DFT results

* Sr3SnSeS3 (space group R3m): HSE06 calculated band gap 1.69 eV
* BaCaB8O14 (space group Pm): PBEsol density 3.98 g/cm³
* K2Li2Th3P4 (space group P3m1): r²SCAN+rVV10 volume 27.5 Å³/atom
* Th3Pt4 (space group I-43d): r2SCAN formation energy -1.28 eV/atom
* PbHBr (space group P4/nmm): r²SCAN+rVV10 magnetic moment 0.00 μB/atom
* NaF (space group P4_2/mcm): r²SCAN, of the electrons alone, at long wavelengths birefringence 0.005, refractive index 1.314 [experimental value: NaF (Fm-3m): refractive index 1.328 (at 486 nm)]
* CaCu5-type YFe5: phonons alone in PBEsol, with the spins held in order, at 300 K (remark: relaxed again to a volume 10% smaller than its try's) phonon-limited resistivity at 300 K 17.25 μΩ cm, phonon-limited mean free path of electrons at 300 K 6.3 nm
* CsMg2InBr6 (space group P-6m2): r2SCAN density 4.08 g/cm³, energy above competing phases 29 meV/atom, cohesive energy 3.03 eV/atom
* AlWO4 (space group C2/m): r²SCAN+rVV10 with independent particles and HSE06's gap, at long wavelengths long-wave birefringence by independent particles 0.435, long-wave refractive index by independent particles 2.32
* ZnAl (space group P-6m2), wavelength: 633, thickness: 10: PBEsol yellowness b* 0.00, chroma C* 0.00, share of sunlight that a flat surface absorbs 9 %, transmittance of daylight through a film 10 nm thick 10 %, width of the hyperbolic range of photon energy 0.00 eV, contrast of the reflectance between polarisations at 633 nm 1 points
* VCuBe4 (space group P-3m1): r2SCAN density 4.49 g/cm³, energy above competing phases 20 meV/atom, cohesive energy 4.14 eV/atom, states at Fermi level 0.53 per eV per atom
* Ba3Sc2O5Cl2 (space group I4/mmm): DD-r²SCANH with spin-orbit coupling excess of the least direct gap over the band gap by DD-r2SCANH 0.23 eV
* BaHI (space group P4/nmm): a calculation of effective masses (r²SCAN on HSE06+D3's structure, without spin-orbit coupling) mean hole mass 0.77 mₑ, density-of-states mass of the electrons 0.49 mₑ, electron mass in the lightest direction 0.39 mₑ, electron mass in the heaviest direction 0.82 mₑ, electrons' distance to the next band at their edge 1.48 eV, density-of-states mass of the holes 0.76 mₑ
* Ti4As3 (space group I-43d): r2SCAN formation energy -0.99 eV/atom
* SrRu2Sb2 (space group I4/mmm): r2SCAN density 7.81 g/cm³, energy above competing phases 48 meV/atom, cohesive energy 4.40 eV/atom, states at Fermi level 0.31 per eV per atom
* Ta2GaC MAX phase (space group P6_3/mmc): r2SCAN magnetic moment 0.00 μB/atom
* PdSb2 (space group Pnnm): r2SCAN density 8.10 g/cm³, energy above competing phases -42 meV/atom, cohesive energy 3.41 eV/atom, states at Fermi level 0.41 per eV per atom [experimental value: PdSb2 (pyrite, Pa-3): density 8.625 g/cm³ (298 K)]
* Sc3Ga3Al2O12 (space group Ia-3d): PBEsol (remark: without LO-TO splitting) highest zone-center phonon 799 cm-1
* AgI (space group Cmcm): HSE06 calculated band gap 1.97 eV [experimental value: AgI (phase not stated): band gap 2.8 eV (298 K)]
* CdI2-type SnSe2: strained cells' levels (r²SCAN, without spin-orbit coupling) electrons' deformation potential 2.0 eV
* RbInMo2O8 (space group P-3): DD-r²SCANH with spin-orbit coupling calculated band gap 7.24 eV
* Lu2O2S (space group P-3m1): HSE06 calculated least direct gap 4.29 eV [experimental value: optical gap 4.48 eV (at an unstated temperature, by diffuse reflectance, on a powder)]
* Ba2HfO4 (space group I4/mmm): HSE06 magnetic moment 0.00 μB/atom
* LiNi2Al4 (space group I4_1/amd): r2SCAN density 4.08 g/cm³, energy above competing phases 22 meV/atom, cohesive energy 4.10 eV/atom, states at Fermi level 0.35 per eV per atom
* RuOsGe2Si (space group Pbcn): r²SCAN+rVV10 (remark: without LO-TO splitting) highest zone-center phonon 471 cm-1
* Tl3NbO4 (space group P6_3): HSE06 calculated least direct gap 3.94 eV, calculated band gap with spin-orbit coupling 3.47 eV
* 10H-ZnS: Boltzmann equation in r²SCAN mean lattice thermal conductivity at 300 K by the Boltzmann equation in r2SCAN 27.17 W/(m K) [experimental value: ZnS (zincblende, F-43m): thermal conductivity 26.4 W/(m K) (273 K, mineral)]
* Rb2TaNbO6 (space group Ima2): r2SCAN density 5.85 g/cm³, cohesive energy 6.06 eV/atom
* La4Ge3 (space group I-43d): a learned potential, quasi-harmonic to first order, on a structure that the potential relaxed and DFT didn't mean linear thermal expansion at 300 K by a learned potential 8.6 10⁻⁶/K, mean linear thermal expansion from 300 to 1000 K by a learned potential 8.8 10⁻⁶/K, mean Grüneisen parameter at 300 K by a learned potential 1.08, thermal pressure coefficient at 300 K by a learned potential 1.50 MPa/K, thermal expansion along a at 300 K by a learned potential 8.6 10⁻⁶/K, thermal expansion along b at 300 K by a learned potential 8.6 10⁻⁶/K
* CaTe2Br (space group P-3m1): r²SCAN+rVV10 formation energy -1.22 eV/atom
* Li9Y (space group R-3m): r2SCAN highest zone-centre line's slope with pressure 33.77 cm⁻¹ per GPa, highest zone-centre line's Grüneisen parameter 1.48, highest Raman-active line's slope with pressure 31.19 cm⁻¹ per GPa, least Grüneisen parameter of a zone-centre line above 50 cm⁻¹ 0.59, bulk modulus under hydrostatic pressure 14 GPa
* YbAg5 (space group F-43m): r2SCAN bulk modulus 82 GPa